ScLuO3 (space group P3m1) by SCAN => calculated smallest direct gap 4.363 eV
S5Se3W4 (space group Pm, #6), ordered, space group Pm, 18% unlike pairs by GFN1-xTB (tight binding) => calculated smallest direct gap 1.459 eV
lanthanum niobium oxide (La3NbO7) (space group Cmcm, #63), +2.4% uniaxial strain parallel to [100] by HSE06@PBE => calculated smallest direct gap 4.861 eV
SrCaTi2O6 (space group Cmmm), -2% biaxial strain in the (001) plane by HSE03 => calculated smallest direct gap 3.414 eV
lead tin niobium oxide (Pb3SnNb2O9) (space group P-3m1, #164) by PBE0 => calculated smallest direct gap 3.059 eV
CuAu-ordered AsGa2P by HSE06 => calculated smallest direct gap 1.722 eV [experimental value: GaP0.5As0.5 (alloy, F-43m): smallest direct gap = 2.04 eV (polycrystal, 1e+17 carriers per cm³, 300 K, electroreflectance)]
bismuth aluminum oxide (BiAlO3) (space group R3m, #160), +1.5% biaxial strain in (0001), no Poisson relaxation by revPBE => calculated smallest direct gap 3.043 eV
antimony trisulfide (space group C2/m, #12), +3% biaxial strain in (001), no Poisson relaxation by PBE0@PBE => calculated smallest direct gap 1.992 eV [experimental value: unstrained Sb2S3 (Pnma): smallest direct gap = 1.72 eV (single crystal, optical absorption)]
cesium rubidium tin fluoride (CsRbSnF6) (space group P3m1, #156) by GW (G0W0 from PBE) => calculated smallest direct gap 9.435 eV
O5SbTa (space group I4mm, #107), under 5 GPa by PBE => calculated smallest direct gap 2.118 eV
argutite (germanium dioxide) by HSEsol => calculated smallest direct gap 3.210 eV [experimental value: band gap = 4.68 eV (rutile, 10 K, optical absorption)]
sodium copper oxide (Na3CuO3) (space group P42/mnm, #136) by PBE0 => calculated smallest direct gap 3.544 eV
GeSi (space group P-6m2, #187), (10-10) in-plane biaxial strain of -0.5% by HSE06@PBE => calculated smallest direct gap 1.044 eV
cubic aluminum fluoride, (001) in-plane biaxial strain of -1% by HSE06@PBE => calculated smallest direct gap 11.06 eV [experimental value: unstrained AlF3 (R-3c): band gap = 11.0 eV (approximate value)]
scandium indium aluminum nitride (Sc2InAlN4) (space group P3m1, #156) by WC => calculated smallest direct gap 1.591 eV
GeSi5 (space group Imm2, #44) by GFN1-xTB (tight binding) => calculated smallest direct gap 0.780 eV
scandium aluminum nitride (ScAl3N4) (space group P3m1, #156), under 16 GPa by HSE06 => calculated smallest direct gap 4.355 eV
InNaOS (space group Pmm2, #25) by r²SCAN => calculated smallest direct gap 0.725 eV
GeSb2Se4, two-dimensional crystal by HSE06 => calculated smallest direct gap 0.641 eV
Ga2SSe (space group R3m, #160), under 6 GPa by PBE+D3 => calculated smallest direct gap 1.202 eV
Al2PAs (space group R3m), -1.5% uniaxial strain along [0001] by GW (G0W0 from PBE) => calculated smallest direct gap 2.900 eV
K3CO3F (space group R-3c) by HSE06@PBE => calculated smallest direct gap 5.661 eV
sodium lithium sulfide (NaLiS2) (space group P3m1, #156), (0001) in-plane biaxial strain of +1.5% by rSCAN => calculated smallest direct gap 1.573 eV
GeSi3C4 (space group P3m1), +1.5% uniaxial strain along [0001] by PBEsol => calculated smallest direct gap 3.193 eV
wurtzite zinc sulfide by PBE => calculated smallest direct gap 2.031 eV [experimental value: band gap = 3.91 eV (2H, 2 K, gap at Gamma)]
Ga2In4P3Sb3 (space group Cm, #8), (001) in-plane biaxial strain of -0.8% by PBEsol0 => calculated smallest direct gap 1.136 eV
indium aluminum arsenide (In2AlAs3) (space group I-4m2, #119), lattice parameters set to In2AlP3 values by WC => calculated smallest direct gap 0.655 eV
cadmium zinc selenide (CdZnSe2) (space group P-4m2, #115) by GW (G0W0 from PBE) => calculated smallest direct gap 1.580 eV [experimental value: CdZnSe2 (alloy, F-43m): band gap = 2.1 eV (experimental value quoted from Adachi's 2009 compilation)]
Cd4SeTe3 (space group P-43m, #215), lattice parameters set to Hg4Te3Se values by PBE0 => calculated smallest direct gap 2.032 eV
LuYO3 (space group P3m1), -0.5% uniaxial strain along [11-20] by AM05 => calculated smallest direct gap 4.473 eV
boron nitride (space group Fmm2, #42), (010) in-plane biaxial strain of +3% by GW (G0W0 from PBE) => calculated smallest direct gap 5.899 eV [experimental value: BN (hexagonal (layered), P63/mmc): smallest direct gap = 6.42 eV (film, 300 K, photocurrent excitation spectroscopy)]
aluminum copper indium oxide (AlCu2InO4) (space group P-3m1, #164), (0001) in-plane biaxial strain of -1.6% by PBE+D3(BJ) => calculated smallest direct gap 1.168 eV